DFT results

formula	space group	system	functional	remark	result	expt.
WGeSi	Cm	+2% biaxial strain in the (001) plane	PET-OMat-S (machine-learned potential)	-	volume 15 Å^3/atom	-
face-centered cubic titanium	-	-	GFN1-xTB (tight binding)	-	Debye temperature from elastic constants 473.5 K	Ti (phase not stated): Debye temperature 420 K (mostly from low-temperature calorimetry)
AlN (aluminum nitride)	-	-	MACE-MPA-0 (machine-learned potential)	-	lowest ω_opt(Γ) (< 0 if imaginary) 222.3 cm-1	-
ordered W₀.₅Mo₀.₅S₂	P6̄m2	+0.75% biaxial strain in the (0001) plane	PET-OMat-S+D3(BJ) (machine-learned potential)	without LO-TO splitting	highest optical phonon frequency at Γ 458 cm-1	-
ordered In₀.₇₅Ga₀.₂₅Te₀.₅Se₀.₅	P3m1	-0.5% uniaxial strain along [1-100]	PBE+D3(BJ)	-	energy relative to the unstrained structure 0.172 meV atom⁻¹; uniaxial stress (+ tensile, − compressive) -0.277 GPa	-
Pd₂Si (palladium silicide)	Fm3̄m	-	PBE	-	theoretical electronic band gap 0.0 eV	Pd2Si (P-62m): band gap 0 eV (a metal, no gap)
ordered WSe₀.₇₅Te₁.₂₅	P3m1	-	PBE	-	theoretical electronic band gap 0.6 eV	-
2H-copper aluminum oxide	-	-2.4% biaxial strain in the (0001) plane	PBE	-	length of lattice vector a 2.813 angstrom; unit-cell edge length c 11.48 angstrom; D_calc 5.173 g/cm3; mean nearest-neighbour (NN) spacing 1.887 angstrom; shortest Al–neighbor distance in the first coordination shell 1.900 angstrom; longest center-to-vertex distance in the Al coordination polyhedron 1.900 angstrom	unstrained CuAlO2 (delafossite, 2H, P63/mmc): a = 2.863, c = 11.314 Å; unstrained CuAlO2 (delafossite, R-3m): density 5.06 g/cm³
InBNP	P3m1	at 5 GPa	HSE06	-	theoretical electronic band gap 0.7 eV	-
TiMoN₂	P3m1	-	PET-OMat-S (machine-learned potential)	-	volume 10 Å^3/atom	-
ZrTi6N7	C2/m	+1.6% biaxial strain in the (001) plane, other dimensions held	optB88-vdW	-	theoretical electronic band gap 0.0 eV	-
ZrZnP	P6̄2m	-	SCAN	-	mean density of states in a window of roughly ±0.2 eV centred on EF 0.534 states/eV per atom	-
Cu₄BN₂Cl	P4/mmm	-	PET-OMAD-S (machine-learned potential)	-	lowest ω_opt(Γ) (< 0 if imaginary) 49.37 cm-1	-
VMo2N3	P-6m2	-	PBEsol	-	mean density of states in a window of roughly ±0.2 eV centred on EF 0.491 states/eV per atom	-
ordered Cd₀.₅Zn₀.₅Se	P3m1	at 4 GPa	Stillinger-Weber (force field)	without LO-TO splitting	highest optical phonon frequency at Γ 337 cm-1	-
PHF2	P212121	-1.5% biaxial strain in the (001) plane	TPSS	-	theoretical direct gap Eg,dir 3.304 eV	-
InAlS₃	Cm	-3% uniaxial strain along [010]	PBE+D3(BJ)	-	CBM effective mass 0.40 m_e	-
La₂MoN₂O₂	P6̄m2	at 5 GPa	PBE	-	change in cell volume -3.165 %	-
TaV2MoCN3	P3m1	-	PBE	-	volume 10 Å^3/atom	-
CrWCN	R3m	-	PBE	doubtful	spin polarization ratio near the Fermi energy -75.19 %	-
matlockite (PbFCl)	P4/nmm	-3% biaxial strain in the (001) plane	PBE	-	theoretical direct gap Eg,dir 3.482 eV	unstrained PbFCl (P4/nmm): optical gap 4.59 eV (single crystal, transmission edge)
AgCu₃O₂	Cmce	+2% biaxial strain in the (001) plane, other dimensions held	PBE+D3(BJ)+U	-	theoretical direct gap Eg,dir 0.564 eV	-
Rh (rhodium)	-	-	MACE-MPA-0 (machine-learned potential)	-	longitudinal sound velocity vl (polycrystalline) 6.413 km/s; polycrystalline shear wave velocity 3.515 km/s; Debye temperature from elastic constants 482.4 K	longitudinal speed of sound 6.19 km/s, transverse speed of sound 3.64 km/s (polycrystal), Debye temperature 480 K (compiled low-temperature limit)
Y₃Sc₂AlN₆	P3m1	+2.4% uniaxial strain along [11-20], other dimensions held	PBE	-	energy relative to the unstrained structure 6.984 meV atom⁻¹; uniaxial stress (+ tensile, − compressive) 7.301 GPa	-